DFT results

Crystal & Symmetry & System & Functional & Remark & Result & experiment \\
\hline
Ge5S2Se3 & I4/mmm & - & PET-MAD-S 1.6 (machine-learned potential) & - & energy of formation -0.14 eV per atom & - \\
Ca$_{2}$PbSb$_{2}$ & No. 71 & - & r2SCAN+SOC & - & calculated band gap 0.00 eV & - \\
LaLu$_{3}$Ag$_{4}$O$_{4}$ & No. 107 & - & MACE-MPA-0 (machine-learned potential) & doubtful: the cell and its end members may not have kept one structure & energy of mixing from LaAgO and LuAgO in the P4/nmm structure 14.84 meV/atom & - \\
V3Fe & Pm-3n & - & GGA-PBEsol & without LO-TO splitting & top optical phonon 368 cm⁻¹ & - \\
Ag$_{2}$LaZn$_{3}$ & No. 191 & - & GGA-PBEsol & - & lowest optical phonon at the zone centre (negative if imaginary) 67.43 cm⁻¹; resistivity from phonons at 300 K (in the basal plane) 24.96 μΩ cm; resistivity from phonons at 300 K (along c) 19.74 μΩ cm; electron-phonon coupling constant λ 0.515; electrons' mean free path at 300 K 6.533 nm & - \\
Zr6PdSb & Pm-3 & - & WC & doubtful: it includes the strain energy of another functional's geometry & energy of formation -0.41 eV per atom & - \\
ZrAlN$_{2}$ & No. 141 & - & GGA-PBEsol & - & elastic constant C33 547.3 GPa; elastic constant C44 154.2 GPa; Poisson's ratio (Hill average) 0.236; longitudinal speed of sound in a polycrystal 8.954 km/s; transverse speed of sound in a polycrystal 5.266 km/s; elastic Debye temperature 796.9 K & - \\
MgZn$_{2}$O$_{3}$ & No. 156 & at 10 GPa & GGA-PBEsol & without LO-TO splitting & top optical phonon 631 cm⁻¹ & - \\
Ti$_{2}$NiAl$_{3}$ & No. 156 & - & r2SCAN meta-GGA & - & lowest optical phonon at the zone centre (negative if imaginary) 61.57 cm⁻¹ & - \\
LaRhGe$_{3}$ & No. 107 & - & optB88-vdW & - & calculated band gap 0.00 eV & band gap 0 eV (a metal, no gap) \\
CdBe$_{4}$S$_{2}$Se$_{3}$ & No. 44 & uniaxial [010] strain of -3% & GGA-PBEsol & - & volume 17.3 Å³ per atom & - \\
AlNbO$_{4}$ & No. 14 & - & DFT-LDA & - & calculated smallest direct gap 1.810 eV & - \\